Computed values

The (110) surface of KNaH2 (P4/mmm) (15.4 Å film) was studied in LDA, where its separation of the film's two opposite outermost atomic planes equals 13.26 Å and its shortest interatomic distance equals 2.311 Å.
Within PBE, the copper aluminum hydride CuAlH4 (Cmmm) is found to have an atomic volume of 8.3 Å³/atom.
Within PBEsol, the (110) surface of B2 NiAl (Pm-3m) (16.4 Å film) is found to have a workfunction of 4.84 eV. Experimentally, it has a work function of 4.81 eV (CsCl structure (B2), (110) face, photoemission low-energy cutoff).
Within PBE, the scandium indium aluminum nitride Sc4InAl2N7 (R3m) is found to have an a-axis lattice constant of 3.144 Å and a unit cell dimension c of 53.37 Å.